Compound & Symmetry & System & Theory & Remark & Result & measured \\
\hline
BaHfPb2O6 & P4mm & - & HSE06 & doubtful: two programs disagree under PBEsol & mean distance from the Hf site to its first shell of neighbours 1.999 Å & - \\
InAl3STe5 & Cm & - & HSE06 & - & calculated band gap 1.5 eV & - \\
La3CuZrS7 & P63 & +2.4% biaxial strain in the (10-10) plane, other dimensions held & HSE06 & - & mean distance to the nearest neighbour 2.480 Å; shortest distance from Zr to its first shell of neighbours 2.397 Å; longest distance from Zr to its first shell of neighbours 2.495 Å & - \\
TaW3 & Immm & ε_biax = -3% in the (100) plane & r2SCAN & - & density of states within about 0.2 eV of the Fermi level 0.367 states/eV per atom; mean Fermi velocity 8.100 10⁵ m/s; energy relative to the unstrained cell 52.72 meV/atom; mean in-plane stress, positive in tension -17.41 GPa & - \\
γ-Cu3Sn & Fm-3m & - & SCAN & - & volume 14 Å³/atom & Cu3Sn (Cmcm): volume = 14.29 Å³/atom (293 K, diffraction) \\
C16H10HgN4O2 & P-1 & - & LDA & - & calculated smallest direct gap 1.847 eV & - \\
C6H12N2O8 & P-1 & 4 GPa & rVV10 & - & volume 8 Å³/atom & C6H12N2O8 (P-1) at ambient pressure: volume = 8.99 Å³/atom (120 K, diffraction) \\
WHf4C5 & R3m & - & PBEsol & - & volume 15 Å³/atom & - \\
anatase TiO2 & I41/amd & -1.5% uniaxial strain along [100] & GFN1-xTB (tight binding) & - & energy relative to the unstrained cell 0.720 meV/atom; uniaxial stress, positive in tension -1.487 GPa & - \\
Ag4AlGa3Se8 & C2 & - & HSE06 & - & mean electron mass 0.13 m_e & - \\
ScMnAu2 & P4/mmm & - & PBEsol & not the ground state & volume 17 Å³/atom & - \\
Hf2GeSiO8 & P-4m2 & ε_biax = +1.5% in the (001) plane, all other strains zero & HSE06@PBE & - & calculated band gap 4.2 eV & - \\